Computed values

- CdO (space group Fm-3m), -2.25% biaxial strain in the (110) plane: optB88-vdW (remark: without LO-TO splitting) highest zone-center phonon frequency 312 cm⁻¹ [observed: unstrained CdO (rocksalt, Fm-3m): highest zone-centre phonon = 262 cm⁻¹ (infrared measurements)]
- B4 magnesium sulphide: HSE theoretical band gap 4.57 eV
- Ni₃Ag₃Sn₂ (space group P6̄m2): HSE density of states within about 0.2 eV of the Fermi level 0.360 states/eV per atom
- ordered In₀.₈Al₀.₂P₀.₂Sb₀.₈ (space group R3m): v2-sregTM density of states within about 0.2 eV of the Fermi level 0.034 states/eV per atom
- CaMgAu₂ (space group P4/mmm): HSE (remark: without LO-TO splitting) highest zone-center phonon frequency 231 cm⁻¹
- ordered GaSe₀.₇₅S₀.₂₅ (space group Cm): r²SCAN+D3(BJ) mean distance from the Ga site to its 4 nearest neighbours 2.426 Å
- caesium orthovanadate (space group Imm2): HISS mean electron effective mass 0.64 electron masses
- In3Al2N2As3 (space group R3m): MACE-MPA-0 (machine-learned potential) (remark: without LO-TO splitting) highest zone-center phonon frequency 663 cm⁻¹
- Ta4Te5Se3 (space group Cm): r²SCAN+D3(BJ) density of states within about 0.4 eV of the Fermi level 0.510 states/eV per atom, highest zone-centre vibration of the computed cell 237.9 cm⁻¹
- ordered Hf₀.₅Zr₀.₅Ag (space group P4mm): RPA@r²SCAN formation energy -0.11 eV per atom
- ordered In₀.₇₅Al₀.₂₅P₀.₇₅Sb₀.₂₅ (space group Pmm2), under biaxial strain of +3% in the (100) plane, other dimensions fixed: HSE (remark: without LO-TO splitting) highest zone-center phonon frequency 352 cm⁻¹
- rock-salt GeS (space group Fm-3m): PBEsol0 volume 18.7 Å³ per atom [observed: GeS (Pnma): volume = 20.48 Å³/atom (diffraction)]
- beryllium selenide (space group P6₃/mmc): r²SCAN+D3(BJ) volume 14.5 Å³ per atom
- half-Heusler titanium cobalt antimonide, under biaxial strain of +1.5% in the (001) plane, other dimensions fixed: GGA-PBEsol theoretical smallest direct gap 1.700 eV
- LiTaRuSn (space group F4̄3m): GGA-PBEsol elastic constant C44 106.8 GPa, Poisson's ratio (Hill average) 0.297, longitudinal speed of sound in a polycrystal 5.088 km/s, transverse speed of sound in a polycrystal 2.736 km/s, elastic Debye temperature 366.1 K
- Lu2Sc3In2N7 (space group R3m): r²SCAN lowest optical phonon at the zone centre (negative if imaginary) 52.22 cm⁻¹, mean electronic relative permittivity 8.632, long-wavelength refractive index (mean over directions) 2.938
- ordered ScSe₀.₅Te₀.₅ (space group R3̄m): r²SCAN (remark: doubtful) resistivity times mean free path, ρλ (along c) 59.22 10⁻¹⁶ Ω m²
- Rh₂AgZn₃ (space group P4/mmm): SevenNet-l3i5 (machine-learned potential) lowest optical phonon at the zone centre (negative if imaginary) 73.71 cm⁻¹
- inverse Heusler Mn₂NiGa (space group F4̄3m): HSE volume 14.1 Å³ per atom
- MgCd₂S₃ (space group P3̄m1), (0001) biaxial strain, ε = -0.5%: GGA-PBEsol theoretical smallest direct gap 1.397 eV
- Be₃Zn₃Te₄Se₂ (space group P1): HSE hole mass (harmonic mean over directions) 0.316 m_e, shear modulus (Hill average) 33.32 GPa, Young's modulus (Hill average) 83.84 GPa, highest zone-centre vibration of the computed cell 483.1 cm⁻¹, energy of mixing from BeZnTe2 and BeZnSe2 in the R3m structure 17.31 meV/atom, Poisson's ratio (Hill average) 0.258
- diboron trisulfide (space group Cmc2₁), +0.5% axial strain in the [100] direction: r²SCAN lowest optical phonon at the zone centre (negative if imaginary) 161.0 cm⁻¹, mean electronic relative permittivity 6.678, long-wavelength refractive index (mean over directions) 2.584
- HfTaNbC₂ (space group Imm2), (001) biaxial strain, ε = -2%: optB88-vdW density of states within about 0.2 eV of the Fermi level 0.289 states/eV per atom
- Ba₂LaBiO₆ (space group Fm3̄m): r²SCAN+rVV10 formation energy -2.64 eV per atom